First-principles data

- PbGe2C (space group P3m1): LDA formation energy 0.56 eV/atom
- LaAlRu (space group Imma), +2.25% biaxial strain in the (001) plane: PBE density of states within about 0.2 eV of the Fermi level 0.639 states/eV per atom, energy relative to the unstrained cell 6.647 meV/atom, mean in-plane stress, positive in tension 2.492 GPa
- ScTeCl, sheet, +2% uniaxial strain along the shortest lattice vector: HSEsol calculated smallest direct gap 2.973 eV
- 2H-SiC (space group P63mc), at 10 GPa: optB88-vdW volume 10.3 Å³/atom; vs measured: SiC (P63mc) at ambient pressure: volume 10.34 Å³/atom (diffraction)
- LaScO3 (space group P3m1): SevenNet-0 (machine-learned potential) (remark: without LO-TO splitting) highest zone-center phonon frequency 589 cm-1
- Ti2BiNaO6 (space group P4mm), (001) biaxial strain, ε = +1.5%: LDA lattice constant a 5.464 Å, lattice constant c 3.949 Å, density 5.968 g/cm³, mean distance to the nearest neighbour 1.966 Å, shortest distance from Na to its first shell of neighbours 2.467 Å, longest distance from Na to its first shell of neighbours 2.768 Å; vs measured: unstrained Na0.5Bi0.5TiO3 (alloy, rhombohedral perovskite, R3c): density 6.01 g/cm³ (ceramic, X-ray density, powder XRD Rietveld)
- RuCo2Si (space group Fm-3m), constrained to the Co2FeSi lattice: PBE mean distance to the nearest neighbour 2.435 Å, mean distance from the Ru site to its 8 nearest neighbours 2.435 Å
- Al2S3 (space group Cc), constrained to the Ga2S3 lattice: PBEsol lowest optical phonon at the zone centre (negative if imaginary) 73.03 cm⁻¹, mean electronic relative permittivity 5.127, long-wavelength refractive index (mean over directions) 2.264